Calculated properties

WC run on trigonal Nb2TiC3 in P-3m1 finished: electronic density of states near the Fermi level (within about 0.2 eV) = 0.341 states/eV per atom
PBE+D3(BJ) run on monoclinic Bi4P3Cl3 in C2/m finished: average volume per atom = 25.0 A^3/atom
PBE+rVV10L run on tetragonal TiNbC2 in P4/mmm finished: average volume per atom = 10.8 A^3/atom
optB88-vdW run on trigonal Hf4Cr2CN in P-3m1 finished: electronic density of states near the Fermi level (within about 0.2 eV) = 0.615 states/eV per atom, spin polarization P close to the Fermi level = 1.85 %, largest local spin magnetic moment μ_spin = 2.497 μB
DFT-PBE run on hexagonal LuGaO3 in P63/mmc, biaxial ε∥ = -0.8%, (11-20) plane finished: lattice strain Δd/d0 of the (11-20) planes = 0.803 %
PBE+U run on hexagonal Sr3B2V3O12 in P-62m finished: formation energy from the elements = -2.89 eV atom⁻¹
DFT-PBEsol run on tetragonal Sn in P4/nmm finished: average volume per atom = 27.5 A^3/atom; vs experiment: Sn (I41/amd): volume = 27.06 Å³/atom (298 K, diffraction)
CHGNet 0.3.0 (machine-learned potential) run on monoclinic ordered YScAl0.5In1.5N4 in P2, uniaxially strained by +0.75% along [001] finished: E(ε) − E(0) = 0.352 meV/atom, axial stress under uniaxial loading (tensile positive) = 1.119 GPa
B3PW91 run on cubic Cu2S in Pn-3m, (001)-plane biaxial strain: +3%, cell clamped out of plane finished: calculated bandgap = 2.85 eV; vs experiment: unstrained Cu2S (P21/c): band gap = 1.2 eV (indirect)
DFT-PBEsol run on Ba3Ti2SnO9 in P4/mmm, at 4 GPa finished: conduction-band effective mass = 0.63 m_e
DFT-PBEsol run on trigonal TiAl2 in P-3m1 finished: volumetric mass density = 3.458 g cm⁻³, mean nearest-neighbor separation = 2.815 Å, cell parameter a = 2.861 Å, lattice parameter c = 6.900 Å, average distance from the Ti site to its 6 nearest neighbors = 2.815 Å; vs experiment: TiAl2 (I41/amd): density = 3.512 g/cm³ (X-ray density)
SevenNet-0 (machine-learned potential) run on orthorhombic ordered Hf0.25Zr0.75O2 in Amm2, (001)-plane biaxial strain: -3%, cell clamped out of plane finished: E(ε) − E(0) = 35.44 meV/atom, average of the two in-plane principal stresses (tension taken as positive) = -16.66 GPa
DFT-PBE run on B6N5P in Cm finished: average volume per atom = 6.9 A^3/atom
PET-OMat-S (machine-learned potential) run on monoclinic Ga5YN6 in Cm finished: average volume per atom = 12.8 A^3/atom
DFT-PBEsol run on trigonal CdAs2O6 in P-31m, (0001)-plane biaxial strain: +3%, cell clamped out of plane (remark: without LO-TO splitting) finished: ω_max(Γ) = 686 cm^-1
optB88-vdW run on C11b NbSi2 (remark: without LO-TO splitting) finished: ω_max(Γ) = 314 cm^-1
DFT (LDA) run on CaSnO3 in R3m, at 16 GPa finished: average volume per atom = 11.8 A^3/atom; vs experiment: CaSnO3 (Pm-3m) at ambient pressure: volume = 10.97 Å³/atom (diffraction)
MACE-MPA-0 (machine-learned potential) run on rhombohedral PbSnSe2 in R-3m finished: formation energy from the elements = -0.50 eV atom⁻¹
DFT-PBE run on BaPbSn2O6 in P4/nbm finished: average volume per atom = 14.4 A^3/atom
DFT-r2SCAN run on rhombohedral CuBiO3 in R-3c (remark: doubtful) finished: electronic density of states near the Fermi level (within about 0.2 eV) = 0.367 states/eV per atom
DFT-PBEsol run on rhombohedral NaMoO2 in R-3m, biaxial ε∥ = +1.2%, (0001) plane finished: lattice strain Δd/d0 of the (0001) planes = -0.725 %
DFT-r2SCAN run on trigonal TiMo4Cr3N8 in P3m1, under an applied pressure of 6 GPa finished: calculated bandgap = 0.00 eV
GFN1-xTB (tight binding) run on Ge2Si in I-4m2, -1% biaxial strain in the (001) plane (remark: without LO-TO splitting) finished: ω_max(Γ) = 332 cm^-1
DFT-PBE run on tetragonal K2OsH5Br in I4mm (remark: not the ground state; doubtful: the gap is so narrow that the bands may be inverted) finished: conduction-band effective mass = 2.52 m_e